Calculated properties

According to PET-OMAD-S (machine-learned potential), Hf3C2 (P63/mmc) has a formation energy of -0.78 eV per atom.
At the DFT (PBE) level, PdNi9Al2 (P4/mmm) shows a formation energy of -0.27 eV per atom.
According to vdW-DF2, Ti2TaNb2N5 (C2/m) (remark: doubtful: it includes the strain energy of another functional's geometry) has a formation energy of -1.33 eV per atom.
According to PBE+U, VCo6PO12 (P1) has a formation energy of -1.68 eV per atom.
According to DFT (PBEsol), Ga2AlPAs2 (P3m1) (remark: doubtful: it includes the strain energy of another functional's geometry) has a formation energy of -0.37 eV per atom.
At the RPBE level, Ni2GeSi (Pmn21) (remark: doubtful: it includes the strain energy of another functional's geometry) shows a formation energy of -0.36 eV per atom.
At the PET-MAD-S 1.6 (machine-learned potential) level, La2In3Sn2Pb (Pmmm) shows a formation energy of -0.61 eV per atom.
According to DFT (PBE), ordered Ta1.5Nb0.5O5 (Pm) (remark: doubtful: it includes the strain energy of another functional's geometry) has a formation energy of -2.85 eV per atom.
According to r²SCAN+rVV10, Sr2Zr2Se3Te3 (Amm2) (remark: doubtful: it includes the strain energy of another functional's geometry) has a formation energy of -1.47 eV per atom.
At the DFT (r2SCAN) level, InHgO (P4/mmm) shows a formation energy of -0.14 eV per atom.
At the DFT (r2SCAN) level, ordered WSe0.5Te1.5 (P-3m1) (remark: doubtful: it includes the strain energy of another functional's geometry) shows a formation energy of -0.16 eV per atom.
According to DFT-LDA, Ta2WN3 (R32) has a formation energy of -1.21 eV per atom.
At the revPBE+D3(BJ) level, AgCu2In (Pm) (remark: doubtful: it includes the strain energy of another functional's geometry) shows a formation energy of 0.06 eV per atom.
According to LAK, HfZrTi2O8 (C222) (remark: doubtful: it includes the strain energy of another functional's geometry) has a formation energy of -3.63 eV per atom.
At the DFT-LDA level, RbKAl2H8 (Cmmm) shows a formation energy of -0.29 eV per atom.
At the DFT (PBE) level, WSnS3Se (P3m1) (remark: doubtful: it includes the strain energy of another functional's geometry) shows a formation energy of -0.25 eV per atom.
According to DFT (PBEsol), GeZrN2 (P-6m2) has a formation energy of -0.48 eV per atom.
At the WC level, C15 ZrIr2 (remark: doubtful: it includes the strain energy of another functional's geometry) shows a formation energy of -0.68 eV per atom.
According to DFT (PBEsol), Zn2VGe2 (Imm2) (remark: doubtful: the run may have ended in a false, metastable or unconverged electronic or spin state) has a formation energy of 0.12 eV per atom.
At the DFT-LDA level, ReSTe (P-6m2) (remark: doubtful: it includes the strain energy of another functional's geometry) shows a formation energy of -0.06 eV per atom.
At the PET-OMAD-S (machine-learned potential) level, GeInSbSe4 (I-4m2) shows a formation energy of -0.24 eV per atom.
At the r²SCAN+D3(BJ) level, AgGaSSe (R3m) shows a formation energy of -0.15 eV per atom.
At the DFT (PBE) level, CaCu3Pt4O12 (Im-3) shows a formation energy of -0.75 eV per atom.
When CaSi2 (R-3m) is measured, the formation enthalpy is -113 kJ/mol (give or take 0.017, at 298 K, from vapour pressures by Knudsen effusion). At the DFT (PBEsol) level, CaSi2 (I41/amd) shows a formation energy of -0.42 eV per atom.